Calculated properties

PtFeCo3Ni3 (P4mm) (-1.5% biaxial strain in the (001) plane) was studied in PET-OMat-S (machine-learned potential), where its strain energy per atom equals 4.305 meV per atom and its avg. in-plane stress (+ = tension) equals -4.106 GPa.
Within HSEsol, lacunar spinel Mo₄AlS₈ (F4̄3m) is found to have a highest spin moment of any atom of 0.235 μB.
Within MACE-MPA-0 (machine-learned potential), Pd2Ni5 (Immm) is found to have a cell volume per atom of 12.3 Å³ per atom.
Within DFT (LDA), ideal β-cristobalite germanium dioxide (remark: without LO-TO splitting) is found to have an ω_max(Γ) of 1105 cm-1. As measured, GeO2 (rutile-type, P42/mnm) has a highest zone-centre phonon of 873 cm⁻¹ (300 K, micro-Raman spectroscopy).
GaAlPSb (Pm) was studied in DFT-PBE, where its theoretical minimum direct band gap equals 0.219 eV.
Within DFT (LDA), Cu₂HgBr₄ (copper mercury bromide) (I4̄2m) is found to have a cell volume per atom of 24.9 Å³ per atom.
NiAgIn intermetallic (P3m1) was studied in DFT-PBE, where its density of electronic states g(E) within roughly 0.2 eV on either side of the Fermi level equals 0.484 states/eV per atom.
Within SevenNet-l3i5 (machine-learned potential), EuGeN2 (P3m1) (remark: doubtful: it relaxed to a cell whose proportions differ from the given one's by over 8%) is found to have a cell volume per atom of 15.5 Å³ per atom.
β-lithium orthovanadate (at 12 GPa) was studied in PET-MAD-S 1.6 (machine-learned potential), where its cell volume per atom equals 8.9 Å³ per atom. In experiments on Li3VO4 (Pmn21) at ambient pressure, the volume is 10.65 Å³/atom (diffraction).
Within DFT-PBE, TaNbAs₂O₁₀ (Pm) is found to have an effective mass of electrons of 0.91 mₑ.
Ge₂SiN₄ (Cc) (-3% uniaxial strain along [010], other dimensions held) was studied in DFT (LDA) (remark: doubtful), where its direction-averaged hole mass mh (harmonic mean) equals 1.297 mₑ.
ZrWMo₄N₆ (zirconium tungsten molybdenum nitride) (P3m1) was studied in DFT (r2SCAN), where its cell volume per atom equals 10.4 Å³ per atom.
A sheet of BN (boron nitride) (+2.4% biaxial strain in its plane) was studied in DFT (r2SCAN), where its E_vac − E_CBM equals 0.90 eV.
Within DFT-PBEsol, InAlBi₂ intermetallic (R3m) is found to have a cell volume per atom of 34.7 Å³ per atom.
α′-Ag3In (Pm-3m) (+1.5% biaxial strain in the (110) plane, other dimensions held) was studied in RPBE, where its density of electronic states g(E) within roughly 0.2 eV on either side of the Fermi level equals 0.293 states/eV per atom and its average electron speed at the Fermi level equals 12.33 10⁵ m/s.
Fe₂Co₅Pt₃ intermetallic (P3m1) was studied in DFT (r2SCAN), where its magnetization M equals 1.56 μ_B/atom.